Simulation summary

Q: What does DFT-PBEsol give for TaNb2C3 (tantalum niobium carbide) (I4/mmm)?
A: The atomic volume is 11.0 Å3/atom.

Q: What does DFT-PBE give for Y4AsO4Cl (P2/m) (-0.5% uniaxial strain along [010])?
A: The atomic volume is 17.3 Å3/atom.

Task: estimate the DFT-PBEsol result for LiFeS2 (lithium iron sulfide) (C2/m) (remark: not the ground state).
Answer: atomic volume 14.0 Å3/atom

Task: estimate the PBE+D3(BJ) result for MoNbS2Se2 (P-6m2).
Answer: atomic volume 19.1 Å3/atom

Q: What does rigid-ion Morse (force field) give for Li4ZrTiSi2O10 (P4mm) ((001)-plane biaxial strain: +1.2%)?
A: The atomic volume is 10.5 Å3/atom.

Task: estimate the PET-MAD-S 1.6 (machine-learned potential) result for TiNbAlC (titanium niobium aluminum carbide) (P-6m2) ((0001)-plane biaxial strain: +1%).
Answer: atomic volume 14.3 Å3/atom

Task: estimate the PET-OMat-S (machine-learned potential) result for CrP2 (chromium phosphide) (P6/mmm) (remark: not the ground state).
Answer: atomic volume 13.3 Å3/atom

Task: estimate the DFT-PBE result for InGaAl4N6 (indium gallium aluminum nitride) (Cm) ((010)-plane biaxial strain: -1%).
Answer: atomic volume 11.5 Å3/atom

Q: What does SevenNet-l3i5 (machine-learned potential) give for BaPd2As2 (barium palladium arsenide) (P4/mmm)?
A: The atomic volume is 23.3 Å3/atom.

Task: estimate the PET-OMat-S+D3(BJ) (machine-learned potential) result for GeSiC2 (P6_3mc).
Answer: atomic volume 11.1 Å3/atom

Task: estimate the PET-OMat-S (machine-learned potential) result for 6H-ZnS.
Answer: atomic volume 20.2 Å3/atom
Measurements on ZnS (10-layer polytype, P63mc) find a volume of 19.76 Å³/atom (diffraction).

Task: estimate the DFT-r2SCAN result for NbMoN2 (niobium molybdenum nitride) (Imm2) ((001)-plane biaxial strain: +3%).
Answer: atomic volume 10.9 Å3/atom

Task: estimate the DFT-PBEsol result for In2Ga5N7 (indium gallium nitride) (I-4m2) ((001)-plane biaxial strain: +0.8%).
Answer: atomic volume 12.5 Å3/atom

Q: What does MACE-MPA-0 (machine-learned potential) give for CuAu-ordered Ga2PAs (P-4m2) (-1.6% biaxial strain in the (001) plane)?
A: The atomic volume is 21.8 Å3/atom.

Q: What does DFT-r2SCAN give for GeSi5 (Amm2)?
A: The atomic volume is 20.5 Å3/atom.

Task: estimate the DFT-PBE result for Co3O2F4 (Pmn2_1) (remark: not the ground state).
Answer: atomic volume 10.6 Å3/atom

Q: What does DFT-PBE give for Ag2Cu3AuSn2 (Pm) (+1% biaxial strain in the (001) plane)?
A: The atomic volume is 17.2 Å3/atom.

Q: What does GFN1-xTB (tight binding) give for GaB5P6 (Cm) ((001)-plane biaxial strain: +1.5%)?
A: The atomic volume is 14.0 Å3/atom.

Q: What does PBE+D3(BJ) give for NaCl-type SrSe?
A: The atomic volume is 30.5 Å3/atom.
Experimentally, SrSe (Fm-3m) has a volume of 30.23 Å³/atom (diffraction).

Q: What does DFT-PBE give for NiSi (nickel silicide) (P6_3/mmc)?
A: The atomic volume is 12.9 Å3/atom.
Experiment gives NiSi (Pnma) a volume of 12.09 Å³/atom (diffraction).

Task: estimate the LAK result for fcc Pd (at a pressure of 10 GPa).
Answer: atomic volume 15.3 Å3/atom
As measured, Pd (Fm-3m) at ambient pressure has a volume of 14.75 Å³/atom (diffraction).

Q: What does DFT-PBEsol give for Zr3GeSi2N8 (Pm)?
A: The atomic volume is 13.6 Å3/atom.

Q: What does DFT-PBE give for CdZnSn2Sb4 (I-4)?
A: The atomic volume is 34.4 Å3/atom.

Task: estimate the bond-order (force field) result for CdZnTe2 (cadmium zinc telluride) (P-4m2) (uniaxial strain ε = -0.5% along [100]).
Answer: atomic volume 30.6 Å3/atom

Q: What does PBE+D3(BJ) give for MoO3 (molybdenum oxide) (Ama2)?
A: The atomic volume is 15.4 Å3/atom.
Experimentally, MoO3 (Pnma) has a volume of 12.69 Å³/atom (diffraction).

Q: What does rev-vdW-DF2 give for GeSnS2Se2 (P3m1)?
A: The atomic volume is 23.0 Å3/atom.

Q: What does PBEsol+D3(BJ) give for K2Zn3Te4 (potassium zinc telluride) (P-43m) (at a pressure of 1 GPa)?
A: The atomic volume is 32.1 Å3/atom.

Q: What does DFT-PBEsol give for Pb2ZnSe2Te (Immm)?
A: The atomic volume is 26.3 Å3/atom.

Task: estimate the r2SCAN+D3(BJ) result for W2SeTe3 (P-3m1) (at a pressure of 2 GPa).
Answer: atomic volume 23.1 Å3/atom

Task: estimate the r2SCAN+rVV10 result for Ti2CN (R-3m) (at a pressure of 7.5 GPa).
Answer: atomic volume 9.5 Å3/atom

Q: What does WC give for TaP (I41md)?
A: The atomic volume is 15.5 Å3/atom.

Task: estimate the rigid-ion Morse (force field) result for BaSrTi2O6 (barium strontium titanium oxide) (Pm) (at a pressure of 1.5 GPa) (remark: doubtful).
Answer: atomic volume 12.3 Å3/atom